DFT results

Formula; Space group; System; Theory; Remark; Result; measured
MgO; -; (10-10) thin film, approx. thickness 12 Å, Zn instead of the outermost Mg; PBEsol; -; E_vac − E_CBM 3.69 eV; -
trigonal Al2InN4Sc; #156; (11-20) surface plane, 5.0 Å thick film; PBEsol; -; E_vac − E_CBM 3.57 eV; -
tetragonal ordered Zr0.5Ti0.5O2; #88; (001) surface plane, 7.8 Å thick film; PBE; -; E_vac − E_CBM 4.32 eV; -
HfZrC2; P4/mmm; (110) surface, 9.3 Å film; PW91; -; near-Fermi-level density of states (DOS, window half-width ≈ 0.2 eV) 0.148 states/eV per atom; -
M'-type O4TaY; -; -; HSE06@PBE; -; calculated direct gap E_g,dir 6.379 eV; O4TaY (C2/c): optical gap 5.0 eV (single crystal, absorption edge from Tauc plots of polarized transmittance)
GaBAs2; P3m1; (11-20) surface, 5.6 Å film; PBE; -; near-Fermi-level density of states (DOS, window half-width ≈ 0.2 eV) 0.190 states/eV per atom; -
hexagonal MoSe4Ta; #187; neutral Se vacancy defect (VSe) (next to 3 Ta), 24-atom supercell, elemental reference states; LDA; doubtful: it includes the strain energy of another functional's geometry; ΔE_f 3.12 eV; -
orthorhombic InPd2Sb; #31; (100) surface plane, 5.9 Å thick film; PBE; -; WF 4.30 eV; -
trigonal ordered Si0.5Ge0.5; #156; (11-20) surface plane, H-terminated 7.9 Å slab; RPBE; -; ionization potential (IP) 4.55 eV; -
orthorhombic MoTi; #65; (100) surface plane, 11.1 Å thick film; LDA; -; WF 3.29 eV; -
tetragonal PdTi2Zn; #123; neutral antisite Zn on the Ti sublattice (ZnTi), 32-atom supercell at +2% equibiaxial strain parallel to (001), pure elements as reservoirs; PBEsol; -; ΔE_f 0.08 eV; -
TaNbRu2; P4/mmm; (110) surface, 8.6 Å film; r²SCAN; -; near-Fermi-level density of states (DOS, window half-width ≈ 0.2 eV) 0.896 states/eV per atom; -
R8 Ge; #148; (11-20) surface plane, H-terminated 12.5 Å slab; PBE; -; "distance between the slab's top and bottom atomic planes, not counting H 11.99 Å; minimum interatomic distance excluding H atoms 2.435 Å"; -
trigonal ordered Al0.5Ga0.5N; #156; (11-20) surface plane, 4.7 Å thick film; PBEsol; -; calculated direct gap E_g,dir 1.605 eV; -
hexagonal NbSe8W3; #187; neutral W vacancy defect (VW) (site 2 of 2), 36-atom supercell, elemental reference states; optB88-vdW; doubtful: it includes the strain energy of another functional's geometry; ΔE_f 4.50 eV; -
trigonal AuBiCuSn; #156; -; PET-OMat-S (machine-learned potential); -; incompressibility 70 GPa; -